Computed values

r2SCAN+rVV10 gives RbCuZrS₃ (Cmcm) a volume of 22.2 Å³/atom. LAK predicts that orthorhombic YFO has a lattice constant a of 5.650 Å, a lattice constant b of 7.671 Å and a lattice constant c of 5.322 Å. Measurements on it find a = 5.576, b = 7.6, c = 5.28 Å (powder XRD, on the paper's own axes). DFT (r2SCAN) gives dimagnesium plumbide (Fm-3m) a formation energy of -0.17 eV/atom. Experimentally, it has a formation enthalpy of -52.72 kJ/mol (antifluorite, 300 K). OFR2 predicts that B20 RuGe (P2₁3) has a lattice constant a of 4.839 Å. In the lab, RuGe (P213) shows a = 4.85 Å (cubic). DFT (PBE) gives ilmenite FeTiO3 (R-3) a lattice constant a of 5.081 Å and a lattice constant c of 14.077 Å. As measured, FeTiO3 (R-3) has a = 5.09, c = 14.07 Å (ilmenite). revPBE gives yttrium monoaluminate (Pnma) (remark: of the electrons alone, at long wavelengths) a refractive index of 2.03 and a birefringence of 0.0354. In experiments on YAlO3 (Pnma), the refractive index is 1.95 (298 K, Ce-activated) and the size of the birefringence is 0.017 (single crystal, at 589 nm). r2SCAN+U, corrected for spin-orbit coupling predicts that mullite-type Bi₂Fe₄O₉ has a formation energy of -1.54 eV/atom. DFT (r2SCAN) gives Fe2As (P4/nmm) a lattice constant a of 3.815 Å and a lattice constant c of 5.772 Å. Measurements on Fe2As (P4/nmm) find a = 3.63, c = 5.98 Å (C38).